DFT results

1. BaNiRhP2 (I-4m2): DFT (r2SCAN) (remark: metallic, and in good metals electrons carry most of the heat) K/G 2.64, longitudinal sound velocity 4.41 km s⁻¹, transverse speed of sound 2.21 km s⁻¹, Debye-averaged speed of sound 2.48 km s⁻¹, Debye temperature (ΘD) 275 K, κ_min 0.68 W/m-K
2. C₂H₃F₂NO (P2₁/c): r²SCAN+rVV10 K/G 1.67, longitudinal sound velocity 4.16 km s⁻¹, transverse speed of sound 2.40 km s⁻¹, Debye-averaged speed of sound 2.66 km s⁻¹, Debye temperature (ΘD) 383 K, κ_min 1.2 W/m-K
3. MnLuSi (Pnma): DFT (r2SCAN) (remark: metallic, and in good metals electrons carry most of the heat) K/G 1.36, longitudinal sound velocity 4.76 km s⁻¹, transverse speed of sound 2.90 km s⁻¹, Debye-averaged speed of sound 3.20 km s⁻¹, Debye temperature (ΘD) 365 K, κ_min 0.86 W/m-K [lab value: Debye temperature = 333 K (polycrystal, calorimetric, T³ term below 10 K)]
4. Mg3Mn2O8 (Cmce): r²SCAN+U K/G 1.77, longitudinal sound velocity 7.61 km s⁻¹, transverse speed of sound 4.32 km s⁻¹, Debye-averaged speed of sound 4.80 km s⁻¹, Debye temperature (ΘD) 647 K, κ_min 1.9 W/m-K
5. Ba4TiP4 (P-43n): r²SCAN+rVV10 K/G 2.28, longitudinal sound velocity 4.14 km s⁻¹, transverse speed of sound 2.18 km s⁻¹, Debye-averaged speed of sound 2.44 km s⁻¹, Debye temperature (ΘD) 229 K, κ_min 0.47 W/m-K
6. BaSiSe₃ (C2/m): r²SCAN+rVV10 K/G 2.25, longitudinal sound velocity 3.30 km s⁻¹, transverse speed of sound 1.74 km s⁻¹, Debye-averaged speed of sound 1.95 km s⁻¹, Debye temperature (ΘD) 190 K, κ_min 0.41 W/m-K
7. uranium tetraaluminide (Imma): DFT (r2SCAN) (remark: metallic, and in good metals electrons carry most of the heat) K/G 1.39, longitudinal sound velocity 5.31 km s⁻¹, transverse speed of sound 3.22 km s⁻¹, Debye-averaged speed of sound 3.55 km s⁻¹, Debye temperature (ΘD) 397 K, κ_min 0.92 W/m-K
8. C16H24N6O8 (P-1): r²SCAN+rVV10 K/G 3.07, longitudinal sound velocity 5.21 km s⁻¹, transverse speed of sound 2.48 km s⁻¹, Debye-averaged speed of sound 2.79 km s⁻¹, Debye temperature (ΘD) 410 K, κ_min 1.4 W/m-K
9. CoInTeO6 (P312): r²SCAN+U K/G 1.99, longitudinal sound velocity 6.82 km s⁻¹, transverse speed of sound 3.74 km s⁻¹, Debye-averaged speed of sound 4.17 km s⁻¹, Debye temperature (ΘD) 557 K, κ_min 1.6 W/m-K
10. ScZn2Al2 (I4/mmm): DFT (r2SCAN) (remark: metallic, and in good metals electrons carry most of the heat) K/G 1.63, longitudinal sound velocity 6.10 km s⁻¹, transverse speed of sound 3.54 km s⁻¹, Debye-averaged speed of sound 3.93 km s⁻¹, Debye temperature (ΘD) 455 K, κ_min 1.1 W/m-K
11. Y₅Ge₂Sb (I4/mcm): DFT (r2SCAN) (remark: metallic, and in good metals electrons carry most of the heat) K/G 1.69, longitudinal sound velocity 4.55 km s⁻¹, transverse speed of sound 2.62 km s⁻¹, Debye-averaged speed of sound 2.91 km s⁻¹, Debye temperature (ΘD) 292 K, κ_min 0.62 W/m-K
12. BiInO3 (C2/c): DFT (r2SCAN) K/G 1.92, longitudinal sound velocity 4.15 km s⁻¹, transverse speed of sound 2.30 km s⁻¹, Debye-averaged speed of sound 2.56 km s⁻¹, Debye temperature (ΘD) 312 K, κ_min 0.81 W/m-K